Simulation summary

According to HSEsol, Se replacing Br in CsK3Br4 [Im-3m] (25% Se-doped) has a calculated widest band gap in the vicinity of the Fermi level of 2.198 eV, a calculated highest occupied to lowest unoccupied eigenvalue gap of 0.792 eV, a total spin magnetic moment of the cell of 1 μ_B and a max. atomic spin moment m_s of 0.513 μ_B.
According to DFT-r2SCAN, Cd replacing Bi (site 2 of 2) in a sheet of GeBi2Te4 (site fraction 1/8) (remark: doubtful: it includes the strain energy of another functional's geometry) has a substitution energy of -0.1 eV.
According to SevenNet-l3i5 (machine-learned potential), Zr2CoNi3Si4 [C222] has an E_form of -0.8 eV atom⁻¹.
At the PBE0 level, Ga4TeSeS2 [P3m1] shows a calculated band gap of 1.5 eV.
At the DFT-PBE level, the (110) surface of Ta2W [P4/mmm] (4.6 Å slab) shows a surface energy per unit area of 2.7 J m-2.
According to vdW-DF, the (10-10) surface of C14 YOs2 (9.1 Å slab) has a calculated band gap of 0.0 eV. In experiments on bulk YOs2 (P63/mmc), the band gap is 0 eV (a metal, no gap).
At the MACE-MPA-0 (machine-learned potential) level, a neutral O vacancy in hexagonal LiO [P63/mmc] (32-atom cell, O-rich) shows a formation energy of 1.0 eV.
At the DFT-PBEsol level, B replacing C in Zr2CS MAX phase (site fraction 1/8) shows a length of lattice vector a of 3.398 Å, a lattice parameter c of 12.13 Å, an average nearest-neighbor distance at the 6-coordinate dopant site of 2.349 Å and a per-atom volume change ΔV/V_0 of 0.744 %.
According to PBEsol+D3(BJ), the (010) surface of Li2Ga [Cmcm] (18.7 Å slab) has a vacuum work function of 3.7 eV.
According to DFT-PBEsol, the (010) surface of Bi3SbS3Te3 [Cm] (4.2 Å slab) (remark: doubtful) has a separation of the film's two opposite outermost atomic planes of 5.267 Å.
According to DFT-PBE, Si replacing P (site 2 of 2) in Lu4P2S3 [P-6m2] (site fraction 1/6) has a substitution energy of 1.6 eV.
According to DFT-PBEsol, the (001) surface of TaW6 [C2/m] (14.0 Å slab) has a N(E) within ~0.2 eV of E_F of 0.593 states/eV per atom.
At the DFT-PBE level, a two-dimensional structure of W2MoS5Te [Cm] (1L) (remark: doubtful) shows an electron affinity χ of 4.0 eV.
According to DFT (LDA), the (110) surface of CrMnTe2 [P4/mmm] (11.5 Å slab) has a vacuum work function of 4.4 eV.
At the DFT (LDA) level, a neutral K vacancy in KNi2Se2 [I4/mmm] (25-atom supercell) (remark: doubtful: the average over energy may be far from the value at the Fermi level itself, and can even change the other way) shows a N(E) within ~0.4 eV of E_F of 1.126 states/eV per atom.
At the DFT (LDA) level, a sheet of PbSeO3 [P21/m] (3 layers) shows a m_e* of 0.49 m₀.
At the SevenNet-l3i5 (machine-learned potential) level, a neutral C interstitial in RuO2 [P42/mnm] (24-atom cell, O-rich) shows a formation energy of 2.2 eV.
At the DFT-r2SCAN level, BaCaW2O8 [I-4] shows a Hill shear modulus of 28.61 GPa, a VRH Young's modulus of 75.64 GPa, a highest zone-center phonon frequency of the computed cell of 938.5 cm⁻¹, a mixing enthalpy with respect to I41/a CaWO4 and I41/a BaWO4 of 36.88 meV/atom, a polycrystalline Poisson's ratio ν (Hill average) of 0.322 and a longitudinal wave speed c_L in a polycrystal of 4.181 km/s.
According to CHGNet 0.3.0 (machine-learned potential), the (001) surface of rutile-type VF2 (4.9 Å slab) has a surface energy per unit area of 0.8 J m-2.
At the DFT-PBE level, WZr2MoSe8 [Pmm2] (remark: doubtful: it includes the strain energy of another functional's geometry) shows an E_form of -0.8 eV atom⁻¹.
At the PET-MAD-S 1.6 (machine-learned potential) level, the (110) surface of TaVRu2 [P4/mmm] (8.3 Å slab) shows a surface energy per unit area of 2.8 J m-2.
According to DFT-PBE, Zn replacing Al in γ′-Cu3Al (25% Zn-doped) has a N(E) within ~0.4 eV of E_F of 0.316 states/eV per atom.
According to DFT (LDA), Pb substituting for Sc in Sc2AlN3 [Immm] (1 in 10) has a calculated widest band gap in the vicinity of the Fermi level of 0.718 eV and a calculated highest occupied to lowest unoccupied eigenvalue gap of 0.000 eV.
According to rev-vdW-DF2, ScGe2SbSe5 [P3m1] has a V/N of 24 Å³/atom.